[r2SCAN-L] Ag7AsS6 [#198]: E_form = -0.1 eV per atom; vs lab value: formation enthalpy = -201 kJ/mol (by electromotive force measurements)
[r2SCANh] Pb4FeSb6S14 [P21/c]: theoretical Eg = 1.6 eV
[MS2] Ga2SnGeS6 [Fdd2]: cell volume per atom = 24 Å3/atom; vs lab value: volume = 23.79 Å³/atom (298 K, diffraction)
[G0W0@HSE06] lithium indium sulfide LiInS2 [#33], r²SCAN-relaxed geometry: theoretical Eg = 4.1 eV; vs lab value: band gap = 3.72 eV (orthorhombic wurtzite-type (beta-NaFeO2 type), single crystal, 80 K, optical absorption edge)
[BLYP] B4C [Cm] (remark: in the model cell's axes, which needn't be the real crystal's): stiffness matrix element C11 = 496 GPa, stiffness matrix element C12 = 81.9 GPa, stiffness matrix element C13 = 83.1 GPa, stiffness matrix element C33 = 534 GPa, stiffness matrix element C44 = 211 GPa, stiffness matrix element C66 = 186 GPa
[revPBE+D3] half-Heusler MnIrSn: E_form = 0.0 eV per atom
[HSE06] Li2MoO3(TeO3) [#14]: theoretical direct gap Eg^dir = 4.39 eV
[PBE+D3] RbTbSe2 [R-3m] (remark: 4f levels left out): theoretical direct gap Eg^dir = 2.55 eV